Experiment gives unstrained MnFeCoNi (fcc, Fm-3m) a saturation moment per atom of 0.19 μB (as-cast, not at 0 K). Calculations on MnFeCoNi in R3m (ε$_{biax}$ = +4.5% in the (0001) plane, all other strains zero) with optPBE-vdW yield a total magnetic moment per atom of 0.9 μB/atom.
With PET-MAD-S 1.6 (machine-learned potential), we obtain for Au2SnSb in P4/mmm (+1.6% uniaxial strain along [110], other dimensions held) an E$_{strained}$ − E$_{unstrained}$ of 2.415 meV/atom and a uniaxial stress (+ tensile, − compressive) of 2.043 GPa.
With DFT (PBEsol), we obtain for TaSiC2 in P3m1 (-1.6% biaxial strain in the (0001) plane) a near-Fermi-level density of states (DOS, window half-width ≈ 0.4 eV) of 0.349 states/eV per atom, an E$_{strained}$ − E$_{unstrained}$ of 8.591 meV/atom and an average in-plane stress (tensile positive) of -7.048 GPa.
Calculations on Pd$_{3}$In in Pm$\bar{3}$m (+1.6% strain along the [111] axis, no transverse cell relaxation) with PBEsol+DMFT yield a computed energy band gap of 0.0 eV.
Calculations on WCr10 in C2/m with DFT (PBEsol) yield a near-Fermi-level density of states (DOS, window half-width ≈ 0.4 eV) of 0.764 states/eV per atom.
Measurements on AgGaS2 (I-42d) find a band gap of 2.64 eV (300 K, direct, absorption). With GW (G0W0@HSE06), we obtain for chalcopyrite AgGaS$_{2}$ a computed energy band gap of 2.6 eV.
Experimentally, KAuF4 (I4/mcm) has a volume of 17.01 Å³/atom (diffraction). Calculations on KAuF$_{4}$ in P4/mmm with SG4 yield a V/N of 19 Å³/atom.
With r²SCAN+SOC, we obtain for FeAg$_{3}$ in Pm$\bar{3}$m (remark: not the ground state; doubtful: the run may have ended in a false, metastable or unconverged electronic or spin state) a near-Fermi-level density of states (DOS, window half-width ≈ 0.2 eV) of 1.441 states/eV per atom, a maximum local spin moment of 3.344 μB and a maximum on-site orbital magnetic moment (absolute value) of 0.154 μB.
With DFT (PBEsol), we obtain for Ag$_{2}$HgGeS$_{2}$Te$_{2}$ in Aem2 an energy difference ΔE with respect to the Fmm2 ordered configuration of -2.688 meV/atom.
With WC, we obtain for Ni2GeO4 in Fd-3m (at 2.5 GPa) a computed energy band gap of 0.7 eV.
Experimentally, YAl3B4O12 (R32) at ambient pressure has a volume of 9.03 Å³/atom (diffraction). Calculations on YAB (YAl$_{3}$B$_{4}$O$_{12}$) (P = 12 GPa) with hybrid DFT (HSE06) yield a V/N of 8 Å³/atom.
With HSE06+D3, we obtain for ordered In$_{0.625}$Ga$_{0.375}$Te$_{0.5}$Se$_{0.5}$ in P3m1 (P = 4 GPa) a lattice parameter along the a axis of 3.953 Å, a lattice parameter c of 32.48 Å, a D$_{calc}$ of 6.080 g/cm3, a nearest-neighbor distance averaged over all atoms of 2.607 Å, a shortest center-to-vertex distance in the In coordination polyhedron of 2.569 Å and a first-shell In bond distance (max.) of 2.751 Å.
Calculations on Sc2MnNi in P4/mmm with DFT (PBEsol) yield a softest optical mode frequency at q = 0 (negative if unstable) of 150.9 cm⁻¹.
Calculations on Cs$_{2}$RbMg$_{12}$As$_{9}$ in Cmmm with DFT (r2SCAN) (remark: doubtful: it includes the strain energy of another functional's geometry) yield a heat of formation of -0.8 eV per atom.
Calculations on PtCo3Ge2 in P-6m2 with PBEsol+SOC yield a total magnetic moment per atom of 0.3 μB/atom.
Calculations on CaNiF6 in R-3 (+2.4% biaxial strain in the (11-20) plane) with DFT (r2SCAN) yield a strong-absorption onset (α = 10 μm⁻¹) of 2.874 eV, a reflectivity at 589 nm of 12.06 %, a refractive index at 589 nm of 2.064, a k at 589 nm of 0.002, a refractive index at 193 nm of 0.036 and a k at 193 nm of 0.310.
Calculations on HfIr in P4/mmm with DFT (PBEsol) yield an elastic Debye temperature θ$_{D}$ of 252.1 K.
With DFT (r2SCAN), we obtain for ordered Ti$_{2}$AlSn$_{2.5}$Ge$_{0.5}$ in Cm an average of the 12 shortest interatomic distances from the Al site of 3.021 Å.
With r²SCAN+D3(BJ), we obtain for HfZrSnS$_{3}$Se$_{3}$ in Cm (remark: doubtful) a k at 589 nm of 0.982.
With HSE06+D3(BJ), we obtain for TaPtSe3Te in Cm (+2% biaxial strain in the (100) plane) a near-Fermi-level density of states (DOS, window half-width ≈ 0.2 eV) of 0.394 states/eV per atom.
Calculations on CsKMoOF$_{5}$ in Imm2 with BEEF-vdW yield a maximum local spin moment of 0.871 μB.
With PBE0, we obtain for GaAl3SbAs3 in P3m1 a computed energy band gap of 1.4 eV.
Calculations on Ba$_{2}$CrNbO$_{6}$ in Fm$\bar{3}$m ([111] axis strained uniaxially by -1.6%) with DFT (PBEsol) (remark: not the ground state) yield a maximum local spin moment of 2.619 μB, a MAE (positive for easy axis) of 0.003 meV/atom, a uniaxial magnetocrystalline anisotropy constant K$_{u}$ (positive for easy axis) of 0.041 MJ/m³, an orbital magnetic moment of the most magnetic element of -0.037 μB, an E$_{strained}$ − E$_{unstrained}$ of 2.922 meV/atom and a uniaxial stress (+ tensile, − compressive) of -4.399 GPa.
Calculations on C10H24Cu2N4O8 in P-1 (at 0.5 GPa) with r²SCAN+D4 (remark: not the ground state) yield a computed energy band gap of 1.2 eV.